Computed values

| crystal | space group | system | functional | remark | result | measured |
|---|---|---|---|---|---|---|
| BaNiSn3 | I4mm | - | PBE | - | net moment 0.00 μB/atom | - |
| Hf2ReOs | Fm-3m | (311)-oriented surface | r2SCAN | - | surface energy 2.76 J/m2 | - |
| Rb3MoO4(OH) | C2 | - | r2SCAN | - | energy of formation -2.00 eV/atom | - |
| LaNiGe3 | I4mm | - | LDA | - | energy of formation -0.70 eV/atom | - |
| Pb2HgF6 | Immm | - | HSE06 | - | theoretical least direct gap 4.43 eV | - |
| Si: silicon with 1 As and 1 B added, and 1 Si removed, in charge state −1, structure 458d4e | - | - | r2SCAN | - | energy from the start -1.04 eV | - |
| Au on Pd(100) (strain +2%, substrate temperature 350 K, deposition rate 0.1 ML/s) | - | - | PBE | - | terrace barrier 0.633 eV; descent barrier 0.529 eV | - |
| Ba2PtAg | Pmmn | (001)-oriented surface | r2SCAN | - | work function 1.97 eV | - |
| GeCl3(NMe2), 400 °C | - | - | Our DFT code (PBE-D3) | - | reaction energy on oxide -0.15 eV; log10 of the selectivity for oxide 1.09; log10 of the exposure that coats the hole, in Pa·s 3.37; log10 of the slower surface's coated share -0.66 | - |
| TaReSi3 | P4/nmm | - | r2SCAN | - | energy of formation -0.30 eV/atom | - |
| Ra2DyNbO6 | Fm-3m | - | r2SCAN | - | energy of formation -3.35 eV/atom | - |
| dihafnium nitride | P-3m1 | (01-11)-oriented surface | r2SCAN | - | surface energy 1.81 J/m2 | - |
| caesium nitrite | Imm2 | - | r²SCAN+rVV10 | - | volume 24.5 Å³/atom | - |
| Pd3US4 | Pm-3n | (211) surface | r²SCAN+rVV10 | - | surface energy 1.03 J/m2 | - |
| Rb2Ta3SnSb4 | R-3m | (0001) surface | r²SCAN+rVV10 | - | work function 1.70 eV | - |
| Rh4H3 | Pm-3m | - | r²SCAN+rVV10 | - | net moment 0.47 μB/atom | - |
| F on the Si face of 3C-SiC(111) at −0.5% strain | - | - | PBEsol | counted from the hydrogen-terminated face | added surface stress -0.0654 N/m | - |
| CuBe2O2F | P63/mmc | - | r2SCAN | - | electronic permittivity by r2SCAN 4.64 | - |
| CrB-type vanadium monoboride | Cmcm | - | PBE | - | volume 9.1 Å³/atom | volume 9.43 Å³/atom (diffraction) |
| InRhV2O8 | Pmma | N_O | the study of a defect (r²SCAN, against HSE06's band edges) | - | defect's formation energy in mid-gap, under the growth that favours it 2.52 eV; peak energy of the acceptor's emission 1.24 eV; defect's classical barrier to capture 1.02 eV | - |
| (111)-oriented silicon with a mixed monolayer (⅓ SH, ⅔ H) under an applied strain of +2.5% | - | - | Our DFT code (r²SCAN) | - | ionisation potential 4.92 eV; electron affinity 4.33 eV | - |
| B2 IrAl | Pm-3m | (211)-oriented surface | r2SCAN | - | surface energy 2.34 J/m2 | - |
| Y4Ti3WSi4 | P-42m | - | the learned potential PET-MAD, at its own relaxed structure and not DFT's | - | volume in a learned potential, at its own relaxed structure 20.24 Å³ per atom; formation energy in a learned potential, at its own relaxed structures -0.684 eV per atom; energy above rivals in a learned potential, at its own relaxed structures 46 meV per atom | - |
| NbRhP | Pnma | - | r2SCAN | - | volume 14.2 Å³/atom | - |
| LaCeSiI | P3m1 | - | r2SCAN | - | volume 33.1 Å³/atom | - |
| CsNiAs | Pnma | (103)-oriented surface | r2SCAN | perhaps lowered by a distortion | surface energy 0.33 J/m2 | - |
| Cs3MgCl5 | I4/mcm | - | r2SCAN | - | density 3.13 g/cm³; energy above competing phases 3 meV/atom; cohesive energy 3.40 eV/atom | - |
| KNdTe4 | P4/nbm | - | r²SCAN+rVV10 | - | density 5.54 g/cm³; energy above competing phases -2 meV/atom | - |
| lithium-doped CuBr with a dopant concentration of 10^15 cm⁻³, grown at 150 °C and anion share 1 | - | - | VASP (PBEsol with hybrid band edges) | - | log10 of the holes per cm³ 15.38; log10 of the compensating charge per cm³ 18.91; supersaturation -0.581 eV | - |
| YAgTe2 | P3m1 | V_Te | the study of a defect (r²SCAN+rVV10, against HSE06's band edges) | - | defect's formation energy in mid-gap, under the growth that favours it 1.83 eV | - |
| HfO2: polar orthorhombic HfO2 with 1 N, 1 Ti and 1 H added, and 1 Hf and 2 O removed, in charge state +2, structure 31963b | - | - | Our DFT code (PBEsol) | - | energy from the start -0.54 eV | - |
| Na3VOS3 | R3m | - | r2SCAN | - | energy of formation -1.52 eV/atom | - |